CsIn3 (I-4m2, #119) by r2SCAN meta-GGA -> volume 35.8 Å³/atom; vs measured: volume 34.77 Å³/atom (diffraction)
Ca4In3Sn (P4/mmm, #123) by r2SCAN meta-GGA -> interband ε2 (0.5 eV) 53, interband ε2 (0.75 eV) 23, interband ε2 (1 eV) 22, interband ε2 (1.25 eV) 16, interband ε2 (1.5 eV) 17, interband ε2 (2 eV) 8.6
CaS6Ta3 (P63/mcm, #193) by r2SCAN meta-GGA (remark: metallic, and in good metals electrons carry most of the heat) -> bulk over shear modulus 1.56, longitudinal sound speed 4.66 km/s, transverse sound speed 2.74 km/s, mean sound speed 3.04 km/s, Debye temperature 329 K, minimum lattice thermal conductivity 0.75 W/(m K)
CaNaO12ScSi4Zn (C2, #5) by HSE06 hybrid DFT -> theoretical least direct gap 6.82 eV, theoretical band gap with spin-orbit coupling 6.62 eV
Li3B7O12 (P-1) by r2SCAN meta-GGA -> elastic constant (C24) -19.4 GPa, elastic constant (C25) -5.5 GPa, elastic constant (C26) -8.8 GPa, elastic constant (C34) -9.0 GPa, elastic constant (C35) 2.7 GPa, elastic constant (C36) 5.5 GPa
Au12Cu6Pd (R-3, #148) by r2SCAN meta-GGA -> plasma frequency 6.70 eV, rms Fermi velocity 9.62 ×10⁵ m/s, resistivity times mean free path 10.9 ×10⁻¹⁶ Ω m², lowest plasma frequency 6.66 eV, highest plasma frequency 6.78 eV, resistivity times mean free path along best axis 10.7 ×10⁻¹⁶ Ω m²
Au2Pd3Zn2 (C2/m, #12) by r2SCAN meta-GGA -> plasma frequency 6.26 eV, rms Fermi velocity 8.11 ×10⁵ m/s, resistivity times mean free path 10.6 ×10⁻¹⁶ Ω m², lowest plasma frequency 5.72 eV, highest plasma frequency 6.59 eV, resistivity times mean free path along best axis 9.71 ×10⁻¹⁶ Ω m²
SrCaSn2 (Pmc21) by r2SCAN meta-GGA -> energy of formation -0.74 eV/atom
RbAuTe4 (C2/c) by r2SCAN+rVV10 -> volume 36.9 Å³/atom
AsLa6S2Se3 (C2/m, #12) by r2SCAN+rVV10 (remark: metallic, and in good metals electrons carry most of the heat) -> bulk over shear modulus 1.91, longitudinal sound speed 4.66 km/s, transverse sound speed 2.59 km/s, mean sound speed 2.88 km/s, Debye temperature 285 K, minimum lattice thermal conductivity 0.60 W/(m K)
CsY(BH4)4 (I41/a) by r2SCAN meta-GGA -> hole mass (in the ab plane) 9.7 m_e, hole mass (along c) 13 m_e
LaRh(BO3)2 (R-3) by r2SCAN+SOC -> valence spin splitting 0.00 meV, valence spin splitting coefficient α 0.00 eV Å, conduction spin splitting 0.00 meV, conduction spin splitting coefficient α 0.00 eV Å
Br2Cl2Zr (P2/c, #13) by r2SCAN+rVV10 -> hole mass (at 8° from [101]) 0.61 m_e, hole mass (at 9° from [10−1]) 3.0 m_e, hole mass (along b) 19 m_e
CrRu3Ga2 (P4/mmm) by r2SCAN meta-GGA -> mean Bader charge (Cr) 0.90 e, mean Bader charge (Ru) -0.65 e, mean Bader charge (Ga) 0.53 e
MgTiPd2Sb2 (I-42d) by r2SCAN meta-GGA -> mean Bader basin volume (Mg) 6.2 Å³, mean Bader basin volume (Ti) 11.6 Å³, mean Bader basin volume (Pd) 23.3 Å³, mean Bader basin volume (Sb) 28.3 Å³
CrSi2Ti2 (P4/mbm, #127) by r2SCAN meta-GGA -> electrons per atom (filled shells, Ti 3d) 3.0, band centre from the Fermi level (filled shells, Ti 3d) -2.09 eV, electrons per atom (filled shells, Cr 3d) 5.2, band centre from the Fermi level (filled shells, Cr 3d) -1.90 eV, electrons per atom (filled shells, Si 3p) 3.0, band centre from the Fermi level (filled shells, Si 3p) -3.72 eV
AuCa2Ga3 (Cm, #8) by r2SCAN meta-GGA -> interband ε2 (0.5 eV) 18, interband ε2 (0.75 eV) 32, interband ε2 (1 eV) 29, interband ε2 (1.25 eV) 25, interband ε2 (1.5 eV) 25, interband ε2 (2 eV) 22
AlIrSr (P4/nmm, #129) by r2SCAN meta-GGA -> reflectance (450 nm) 54 %, reflectance (550 nm) 52 %, reflectance (633 nm) 57 %, reflectance (650 nm) 58 %
ordered Fe2NiGe0.5Si0.5 (P-4m2, #115) by r2SCAN meta-GGA -> nearest neighbours (Fe–Fe) 2.44 Å, nearest neighbours (Fe–Ni) 2.44 Å, nearest neighbours (Ni–Si) 2.44 Å, nearest neighbours (Fe–Ge) 2.47 Å
AuBr3H3S (Pc, #7) by r2SCAN+rVV10 -> electrons per atom (filled shells, Au 5d) 9.4, band centre from the Fermi level (filled shells, Au 5d) -3.88 eV, electrons per atom (filled shells, H 1s) 0.6, band centre from the Fermi level (filled shells, H 1s) -7.58 eV, electrons per atom (filled shells, S 3p) 4.0, band centre from the Fermi level (filled shells, S 3p) -6.60 eV
Ag2F5 (C2/m, #12) by r2SCAN meta-GGA -> net moment 0.00 μB/atom
O3Rb3Zn (C2/m, #12) by r2SCAN meta-GGA -> volume 20.1 Å³/atom
CeK2N4Np (P2/m, #10) by r2SCAN meta-GGA -> energy of formation -1.08 eV/atom
BaTeSe3 (P21/m) by r2SCAN+rVV10 -> field gradient Vzz (Ba) -3.62 ×10²¹ V/m², field gradient's asymmetry (Ba) 0.82, quadrupole coupling size (Ba) 20.7 MHz, highest NQR line (Ba) 11.4 MHz, field gradient Vzz (Te) -30.6 ×10²¹ V/m², field gradient's asymmetry (Te) 0.03